Simulation summary

hybrid DFT (HSE06) run on AgAl3As2Se2 [P-4m2], I_Se, 1 in 8 finished: calculated widest DOS gap near the Fermi level EF = 1.909 eV, calculated ε(lowest unoccupied) − ε(highest occupied) = 0.000 eV
DFT (PBEsol) run on La5NS4 [I4/mmm], (110) slab, 8.6 Å film finished: calculated bandgap energy = 0.00 eV
DFT (r2SCAN) run on CaCuAl [Pnma], (100) slab, 10.5 Å film finished: surface energy σ = 1.13 J/m^2
SevenNet-0+D3(BJ) (machine-learned potential) run on TiGeTe4 [Cmc21], two-dimensional (2D) nanosheet, 1 layer finished: cleavage energy = 0.49 J/m^2
EAM (force field) run on Fe5Ag4Ni [Pmmm] finished: Debye temperature from elastic constants = 224.9 K
PET-OMat-S (machine-learned potential) run on B2 RuAl, Bi_Ru, 1 in 16 finished: substitution energy E_sub = 2.81 eV
hybrid DFT (HSE06) run on TiVRuSn [F-43m], (110) surface, 4.4 Å film finished: net spin moment = 0.75 μ_B/atom
MACE-MPA-0 (machine-learned potential) run on UCuAs2 [P4/nmm], Ag_Cu, 1 in 8 finished: substitution energy E_sub = 0.44 eV
DFT (r2SCAN) run on Ba2Au6Ge3 [P-62m], (10-10) slab, 6.8 Å film finished: average DOS within approximately ±0.2 eV of the Fermi level = 0.674 states/eV per atom
DFT (r2SCAN) run on In6N5As [Cm], neutral In vacancy (site 3 of 4), 36-atom cell finished: maximum host-atom displacement = 3.269 Å
DFT (r2SCAN) run on BaYNO [Pca21], (100) slab, 3.6 Å film finished: E_vac − E_CBM = 1.32 eV
B3LYP run on Rb2CdSe2O6 [R-3m], Sb_Se, 1 in 6 finished: calculated widest DOS gap near the Fermi level EF = 2.862 eV, calculated ε(lowest unoccupied) − ε(highest occupied) = 2.199 eV, total spin magnetic moment of the cell = 1 Bohr magnetons, largest atomic spin magnetic moment = 0.182 Bohr magnetons [experiment: undoped Rb2CdSe2O6 (R-3m): band gap 4.75 eV (powder, UV-vis diffuse reflectance)]
DFT (r2SCAN) run on Ca2ScPd4Ge3 [P-4m2], N_i⁰, 30-atom cell finished: average DOS within approximately ±0.4 eV of the Fermi level = 0.504 states/eV per atom
DFT (r2SCAN) run on Mg4RhAg3 [P4/mmm] finished: average DOS within approximately ±0.4 eV of the Fermi level = 0.285 states/eV per atom
hybrid DFT (HSE06) run on Ti4NbCN4 [I4/mmm], (001) slab, 10.6 Å film finished: work function φ = 2.67 eV
DFT (r2SCAN) run on La6GeSe5 [C2/m], S_Se (site 3 of 3), 1 in 15 finished: substitution energy E_sub = -0.27 eV